Calculated properties

formula & space group & observed & functional & result \\
\hline
Bi$_{5}$CsTi$_{3}$ & No. 191 & - & PBE+D3 & lattice parameter a 5.755 angstrom; unit-cell parameter c 9.195 angstrom \\
wakefieldite-(Nd) (NdO$_{4}$V) & - & a = 7.33, c = 6.43 Å (diffraction) & PBE+U & lattice parameter a 7.425 angstrom; unit-cell parameter c 6.472 angstrom \\
skutterudite CeOs$_{4}$P$_{12}$ & - & a = 8.063 Å (X-ray diffraction) & optB88-vdW & lattice parameter a 8.153 angstrom \\
C15 Ir$_{2}$Y & - & a = 7.5 Å (diffraction) & RPBE & lattice parameter a 7.622 angstrom \\